According to LDA, trigonal Ga3B3N5As (P3m1) (-2.4% equibiaxial strain in (0001), other strain components zero) (remark: doubtful) has a mean density of states in a window of roughly ±0.4 eV centred on E_F of 0.116 states/eV per atom.
According to PBEsol, orthorhombic Fe2MnNi3B6 (Amm2) has a mean density of states in a window of roughly ±0.4 eV centred on E_F of 0.471 states/eV per atom, a spin polarisation near the Fermi level of 2.47 % and a maximum site-projected spin moment of 0.777 Bohr magnetons.
At the LDA level, C36 NbCo2 (P63/mmc) (at 5 GPa) shows a mean density of states in a window of roughly ±0.4 eV centred on E_F of 1.473 states/eV per atom.
At the SCAN level, rhombohedral CoPdSi4 (R-3m) shows a mean density of states in a window of roughly ±0.4 eV centred on E_F of 0.215 states/eV per atom.
At the PBEsol level, orthorhombic FeNi2 (Fmmm) shows a mean density of states in a window of roughly ±0.4 eV centred on E_F of 1.024 states/eV per atom, a spin polarisation near the Fermi level of -49.37 % and a maximum site-projected spin moment of 2.667 Bohr magnetons.
At the PBEsol level, WNiSi (Amm2) (at 3 GPa) shows a mean density of states in a window of roughly ±0.4 eV centred on E_F of 0.586 states/eV per atom.
At the PBEsol level, monoclinic WAl4 (Cm) (+1% [001] uniaxial strain) (remark: doubtful) shows a mean density of states in a window of roughly ±0.4 eV centred on E_F of 0.283 states/eV per atom.
According to PBEsol, WMo (Cmmm) has a mean density of states in a window of roughly ±0.4 eV centred on E_F of 0.577 states/eV per atom.
According to PBE, cubic Ag3AsO4 (silver arsenate) (P-43n) (using the Ag3PO4 cell parameters) (remark: doubtful) has a mean density of states in a window of roughly ±0.4 eV centred on E_F of 0.084 states/eV per atom.
According to PBEsol, monoclinic HfVSe4 (Pc) has a mean density of states in a window of roughly ±0.4 eV centred on E_F of 0.441 states/eV per atom, a spin polarisation near the Fermi level of 70.03 % and a maximum site-projected spin moment of 1.317 Bohr magnetons.
According to rSCAN, tetragonal Ba3ZrTi2Se9 (P4mm) has a mean density of states in a window of roughly ±0.4 eV centred on E_F of 0.188 states/eV per atom.
At the revPBE level, rhombohedral Li2Fe3NbO8 (R-3m) (remark: not the ground state) shows a mean density of states in a window of roughly ±0.4 eV centred on E_F of 0.331 states/eV per atom, a spin polarisation near the Fermi level of 0.19 % and a maximum site-projected spin moment of 3.959 Bohr magnetons.
According to rSCAN, tetragonal CuMnSb (I-4m2) has a mean density of states in a window of roughly ±0.4 eV centred on E_F of 0.196 states/eV per atom and a maximum site-projected spin moment of 4.145 Bohr magnetons. Experimentally, CuMnSb (cubic half-Heusler, F-43m) has an ordered moment of 3.95 μB (for Mn).
At the PBEsol level, orthorhombic W2MoS9 (Cmmm) shows a mean density of states in a window of roughly ±0.4 eV centred on E_F of 0.582 states/eV per atom.
At the PW91 level, ZrTaC2 (P-3m1) shows a mean density of states in a window of roughly ±0.4 eV centred on E_F of 0.257 states/eV per atom.
According to r2SCAN, trigonal Ta2W2Se5Te3 (P3m1) (biaxially strained by -0.75% in the (0001) plane) (remark: doubtful: the average over energy may be far from the value at the Fermi level itself, and can even change the other way) has a mean density of states in a window of roughly ±0.4 eV centred on E_F of 0.429 states/eV per atom.